Q: What does LC-ωPBE+SOC give for cubic Ga₂O₃ (space group Ia-3)?
A: The volume is 9.8 Å³/atom.
When Ga2O3 (C2/m) is measured, the volume is 10.44 Å³/atom (273 K, diffraction).

Q: What does DFT-PBEsol give for Pb2CdS2Te (space group Cm)?
A: The volume is 26.0 Å³/atom.

Q: What does DFT-PBEsol give for BeZnSeTe (space group Pmm2) (+3.6% uniaxial strain along [001])?
A: The volume is 22.5 Å³/atom.

Q: What does DFT-r2SCAN give for rhombohedral Ti₂Fe₃P₂ (space group R3m)?
A: The volume is 11.9 Å³/atom.

Task: estimate the DFT (LDA) result for tetragonal Ba₄SSe₃ (space group P4/mmm).
Answer: volume 33.5 Å³/atom

Task: estimate the DFT-PBEsol result for tetragonal CuIn₂AsSe₂ (space group I-4m2) ((001) in-plane biaxial strain of -3%).
Answer: volume 24.9 Å³/atom

Q: What does DFT (LDA) give for orthorhombic SnPb₂SiO₈ (space group Immm)?
A: The volume is 11.8 Å³/atom.

Task: estimate the SevenNet-0 (machine-learned potential) result for Mg6ZnO7 (space group I4/mmm).
Answer: volume 9.7 Å³/atom

Q: What does MACE-MPA-0 (machine-learned potential) give for hexagonal CuCNS (space group P6₃mc)?
A: The volume is 17.9 Å³/atom.
Experimentally, CuCNS (Pbca) has a volume of 16.53 Å³/atom (diffraction).

Task: estimate the DFT-PBEsol result for Ge (space group P43212) (-1.5% biaxial strain in the (001) plane).
Answer: volume 20.0 Å³/atom
As measured, unstrained Ge (P43212) has a volume of 20.45 Å³/atom (diffraction).

Q: What does DFT-PBEsol give for monoclinic HgPb₂Sn₃Te₆ (space group C2/m)?
A: The volume is 31.2 Å³/atom.

Task: estimate the PET-MAD-S 1.6+D3(BJ) (machine-learned potential) result for trigonal InGa₂P₃ (space group P3m1) ((0001) in-plane biaxial strain of +0.8%).
Answer: volume 22.0 Å³/atom

Task: estimate the MACE-MPA-0 (machine-learned potential) result for hexagonal Ba₂PdAuP₂ (space group P-6m2) (external pressure of 6 GPa).
Answer: volume 23.4 Å³/atom

Task: estimate the DFT (LDA) result for trigonal SrLaAu₂P₂ (space group P-3m1).
Answer: volume 21.7 Å³/atom

Q: What does DFT-HSE06 give for rhombohedral AgInSe₂ (space group R-3m) ((11-20) in-plane biaxial strain of -1.5%)?
A: The volume is 22.3 Å³/atom.
Experiment gives unstrained AgInSe2 (I-42d) a volume of 27.00 Å³/atom (diffraction).

Q: What does DFT-PBEsol give for tetragonal AcSBr (space group P4/nmm)?
A: The volume is 30.7 Å³/atom.

Task: estimate the DFT-PBEsol result for Zr2W3Al (space group R-3m).
Answer: volume 17.8 Å³/atom

Q: What does rigid-ion Morse (force field) give for cubic BaMg₃O₄ (space group Pm-3m)?
A: The volume is 13.3 Å³/atom.

Task: estimate the WC result for ScNaF4 (space group P4/mmm).
Answer: volume 11.5 Å³/atom
In experiments on ScNaF4 (P31), the volume is 12.50 Å³/atom (293 K, diffraction).

Q: What does LAK give for hexagonal La₃CoAl₃Si₂ (space group P-62m)?
A: The volume is 22.2 Å³/atom.

Q: What does DFT-HSE06 give for NaCl-type CrC?
A: The volume is 8.9 Å³/atom.

Task: estimate the DFT-r2SCAN result for Cs2MgH4 (space group I4/mmm).
Answer: volume 19.5 Å³/atom
Experimentally, Cs2MgH4 (Pnma) has a volume of 23.59 Å³/atom (diffraction).

Q: What does DFT-r2SCAN give for Ba2AgCuTe2F2 (space group P-4m2) (at 2 GPa)?
A: The volume is 23.2 Å³/atom.

Task: estimate the DFT (LDA) result for half-Heusler LuNiSb (external pressure of 2 GPa).
Answer: volume 18.6 Å³/atom
When LuNiSb (F-43m) at ambient pressure is measured, the volume is 20.04 Å³/atom (diffraction).